triclinic AsTeSe2 (No. 1) by vdW-DF3-opt2 -> mass density 5.12 g/cm3, energy relative to competing phases 99 meV/atom
tetragonal CaSb2F12 (No. 115) by HSE06+D3 -> theoretical energy band gap 7.5 eV
monoclinic NiSiO3 (nickel metasilicate) (No. 15) by r²SCANh -> r2SCANh band gap 4.20 eV, difference between the direct and fundamental band gaps (r2SCANh) 0.03 eV
rock-salt chromium nitride (No. 225) by r²SCAN+rVV10 -> B_0 274 GPa; vs lab value: bulk modulus = 257 GPa (powder, 300 K, synchrotron X-ray diffraction in a large-volume press)
Ag3BiCl6 (R-3) by r2SCAN -> electron DOS mass 0.79 m₀, hole density-of-states effective mass 2.56 m₀, r2SCAN-calculated average m_h* 1.21 m₀, minimum interband spacing to the next-higher band over near-edge electron states 0.86 eV, m*_e along the lightest axis 0.54 m₀, heaviest principal electron mass 1.63 m₀
orthorhombic Hf5Sc5Ge6 (No. 38) by r2SCAN -> elongation of the Wulff shape 1.02, equilibrium morphology flatness 1.219, weighted surface energy of the Wulff shape 1.65 J m-2, E_f of a 5 nm nanoparticle -0.557 eV/atom, equilibrium crystal shape (ECS) sphericity Ψ 0.95
Ca3Lu4O9 (R3) by r²SCAN+rVV10 -> net magnetization 0.0 μB/atom
monoclinic CuPt2 (No. 12) by r2SCAN -> mean atomic volume 14 A^3/atom
tetragonal NbO5As (No. 85), (001) surface plane by r2SCAN -> surface energy σ 0.4 J m-2
orthorhombic CoTbGe (No. 62), (201) surface plane by r2SCAN -> workfunction 3.7 eV
rhombohedral V2Ti2C3 (No. 166), (0001) surface plane, sites: 2 by RPA, on RPBE's structures -> adsorption energy of CO in the random phase approximation -1.91 eV
Rb2WSe4 (Pnma) by r²SCAN+rVV10 -> formation energy from the elements -1.0 eV/atom
monoclinic Pt5Ni7 (No. 3) by r2SCAN -> mean atomic volume 13 A^3/atom
monoclinic Ti5N2 (No. 15) by r2SCAN -> r2SCAN-calculated hydrogen adsorption energy ΔE_H -1.33 eV
monoclinic Co7Fe3 (No. 12), (201) surface plane by r2SCAN -> surface energy σ 2.7 J m-2
monoclinic Ti2ScN2 (No. 12), (11-2) surface plane by r2SCAN -> workfunction 3.1 eV